Simulation summary

monoclinic Nb2Ta2CN3 (No. 12), (010)-oriented surface, 7.5 Å film; r²SCAN; work function: 4.2 eV
tetragonal NiFe4 (No. 87), (110)-oriented surface, 4.4 Å film; r²SCAN; work function: 4.0 eV
TaS2, sheet; GGA-PBEsol; work function: 5.1 eV
MoAsBr, sulfur atom occupying a bromine lattice site in a sheet, 1 in 12; DFT-LDA (remark: doubtful); work function: 5.9 eV
orthorhombic TiHfSi2 (No. 31), (100)-oriented surface, 7.4 Å film; GGA-PBEsol; work function: 3.8 eV
SnCa2Ge, (010) film, about 9 Å thick (on the ordered crystal's own axes); optB88-vdW; work function: 3.6 eV
C54 TiGe2 (Fddd), (100) surface, 5.0 Å film; MS2; work function: 4.0 eV
orthorhombic MoWTe4 (No. 31), sheet, 1 layer; optB88-vdW; work function: 4.6 eV
Co2Rh, (001) film, about 12 Å thick ({110} on the underlying cubic axes); GGA-PBE; work function: 4.4 eV
TaWS2Se2 (Cm), sheet, 1 layer; PBE+D3(BJ); work function: 5.5 eV
monoclinic ReWS4 (No. 8), sheet, 2 layers; DFT-LDA; work function: 4.5 eV
HfCoNiSi2 (P4/nmm), (100) surface, 7.4 Å film; GGA-PBEsol; work function: 4.7 eV
MnP-type IrSi (Pnma), (001) surface, 6.3 Å film; GGA-PBE; work function: 4.8 eV; vs measured: IrSi (Pnma): work function = 5.08 eV (photoemission in UHV)
rhombohedral TaTiC2 (No. 166), (10-10)-oriented surface, 3.6 Å film; GGA-PBEsol; work function: 3.7 eV
layered LCO (No. 166), (11-20)-oriented surface, 5.7 Å film; GGA-PBE; work function: 4.4 eV; vs measured: LiCoO2 (R-3m): work function = 4.36 eV (p-type)
tetragonal Pd4Se (No. 114), (001)-oriented surface, 11.3 Å film; GGA-PBEsol; work function: 4.8 eV
cubic nickel disilicide (No. 225), (110)-oriented surface, 5.8 Å film; revPBE; work function: 4.8 eV; vs measured: NiSi2 (Fm-3m): work function = 5.03 eV
trigonal zirconium ditelluride (No. 164), sheet, 5 layers; PBE+D3(BJ); work function: 4.9 eV
corundum vanadium(III) oxide, (0001)-oriented surface, 9.5 Å film; PBE+D2; work function: 3.3 eV; vs measured: V2O3 (R-3c): work function = 4.9 eV (average for clean surface)
Fe2AsI, sheet; GGA-PBEsol (remark: doubtful); work function: 5.2 eV
Fe3Co2 (I4/mmm), (001) surface, 21.1 Å film; GGA-PBEsol; work function: 4.1 eV
tetragonal NiCoSi4 (No. 141), (110)-oriented surface, 3.8 Å film; GGA-PBEsol; work function: 4.7 eV
WMoGe2Si2 (C2/m), (100) surface, 16.2 Å film; BLYP; work function: 4.0 eV
L21 ZnCo2Ge, (110)-oriented surface, 6.0 Å film; DFT-LDA; work function: 5.0 eV